rVV10 run on Ga4TeSe2S (Pm, no. 6) (remark: without LO-TO splitting) finished: highest Γ-point phonon frequency = 302 cm⁻¹
GGA-PBEsol run on LaRuSi3 (I4mm, no. 107) (remark: without LO-TO splitting) finished: highest Γ-point phonon frequency = 392 cm⁻¹
GGA-PBEsol run on NbRu3Si4 (R3), on the lattice of NbCo3Si4 (remark: without LO-TO splitting) finished: highest Γ-point phonon frequency = 513 cm⁻¹
HSE run on Co2ZnGe2 (P-3m1, no. 164) (remark: without LO-TO splitting) finished: highest Γ-point phonon frequency = 304 cm⁻¹
r²SCAN run on MgNi (P4/mmm) (remark: without LO-TO splitting) finished: highest Γ-point phonon frequency = 294 cm⁻¹
rVV10 run on InGeSbSe4 (R3m, no. 160) (remark: without LO-TO splitting) finished: highest Γ-point phonon frequency = 199 cm⁻¹
GGA-PBEsol run on Sc2TiO5 (Cmc21, no. 36) (remark: without LO-TO splitting) finished: highest Γ-point phonon frequency = 916 cm⁻¹
r²SCAN run on In3AlP2Sb2 (P3m1) (remark: without LO-TO splitting) finished: highest Γ-point phonon frequency = 413 cm⁻¹
SevenNet-l3i5 (machine-learned potential) run on CuSc3As2Te2 (P-4m2, no. 115) (remark: without LO-TO splitting) finished: highest Γ-point phonon frequency = 222 cm⁻¹
r²SCAN run on InGaAl2N4 (I-4, no. 82), (001) biaxial strain, ε = -1.5% (remark: without LO-TO splitting) finished: highest Γ-point phonon frequency = 735 cm⁻¹
r²SCAN run on Ta3Mn3Ir3Al2Tl (Imm2, no. 44) (remark: without LO-TO splitting) finished: highest Γ-point phonon frequency = 326 cm⁻¹
PET-OMAD-S (machine-learned potential) run on RhBiS (P213) (remark: without LO-TO splitting) finished: highest Γ-point phonon frequency = 308 cm⁻¹
PET-OMAD-S+D3(BJ) (machine-learned potential) run on MgGa4As4Se (R3m, no. 160) (remark: without LO-TO splitting) finished: highest Γ-point phonon frequency = 345 cm⁻¹
GGA-PBEsol run on spinel zinc gallate (Fd-3m, no. 227), under an applied pressure of 6 GPa (remark: without LO-TO splitting) finished: highest Γ-point phonon frequency = 716 cm⁻¹; vs experiment: ZnGa2O4 (Fd-3m) at ambient pressure: highest zone-centre phonon 706 cm⁻¹ (powder, Raman)
r²SCAN run on Co8N (Fm-3m), on the lattice of Mn8N (remark: without LO-TO splitting) finished: highest Γ-point phonon frequency = 319 cm⁻¹
HSE run on HfZrTi2Ni4Ge4 (Pm, no. 6), sheared by +1.12% between the [010] and [001] axes (remark: without LO-TO splitting) finished: highest Γ-point phonon frequency = 298 cm⁻¹
rVV10 run on Hf3TiSe5Te3 (P3m1, no. 156), under an applied pressure of 4 GPa (remark: without LO-TO splitting) finished: highest Γ-point phonon frequency = 274 cm⁻¹
GGA-PBEsol run on Mg2HgSSe2 (P3m1, no. 156) (remark: without LO-TO splitting) finished: highest Γ-point phonon frequency = 312 cm⁻¹
GGA-PBEsol run on Ta2W3Ti2 (R-3m, no. 166) (remark: without LO-TO splitting) finished: highest Γ-point phonon frequency = 248 cm⁻¹
GGA-PBEsol run on BSi2Bi (I-42d) (remark: without LO-TO splitting) finished: highest Γ-point phonon frequency = 694 cm⁻¹
Tersoff (force field) run on Si5C3 (R3m, no. 160), +1% uniaxial deformation along [0001] (remark: without LO-TO splitting) finished: highest Γ-point phonon frequency = 1158 cm⁻¹
r²SCAN+D3(BJ) run on In2B3N5 (I-4m2, no. 119), under an applied pressure of 2 GPa (remark: without LO-TO splitting) finished: highest Γ-point phonon frequency = 1058 cm⁻¹
r²SCAN run on Pt9CdIn2 (P-3m1, no. 164) (remark: without LO-TO splitting) finished: highest Γ-point phonon frequency = 184 cm⁻¹
r²SCAN run on HgSnBiSb (I212121, no. 24) (remark: without LO-TO splitting) finished: highest Γ-point phonon frequency = 167 cm⁻¹
LDA run on CdI2-type hafnium disulfide, under an applied pressure of 1 GPa (remark: without LO-TO splitting) finished: highest Γ-point phonon frequency = 341 cm⁻¹; vs experiment: HfS2 (P-3m1) at ambient pressure: highest zone-centre phonon 338 cm⁻¹ (Raman at room temperature)
r²SCAN run on Ag4RhCu (I422), on the lattice of Mg4RhCu (remark: without LO-TO splitting) finished: highest Γ-point phonon frequency = 201 cm⁻¹
LDA run on hcp aluminum (P63/mmc, no. 194), -1.6% uniaxial deformation along [0001] (remark: without LO-TO splitting) finished: highest Γ-point phonon frequency = 336 cm⁻¹
GGA-PBEsol run on Pt6SnPb5 (R32, no. 155), (0001) biaxial strain, ε = -1.5% (remark: without LO-TO splitting) finished: highest Γ-point phonon frequency = 174 cm⁻¹
r²SCAN+D4 run on CuInSiS4 (I-4, no. 82) (remark: without LO-TO splitting) finished: highest Γ-point phonon frequency = 525 cm⁻¹
GGA-PBEsol run on ZnVO3 (Cmcm, no. 63) (remark: without LO-TO splitting) finished: highest Γ-point phonon frequency = 969 cm⁻¹
GGA-PBEsol run on Ca3Ag2Zn2P4 (P-3m1, no. 164) (remark: without LO-TO splitting) finished: highest Γ-point phonon frequency = 311 cm⁻¹
PBEsol+D3(BJ) run on alpha-tin (Fd-3m, no. 227), (110) biaxial strain, ε = +1% (remark: without LO-TO splitting) finished: highest Γ-point phonon frequency = 190 cm⁻¹; vs experiment: Sn (diamond cubic (alpha-Sn), Fd-3m): highest zone-centre phonon 198 cm⁻¹ (film, 300 K, Raman spectroscopy)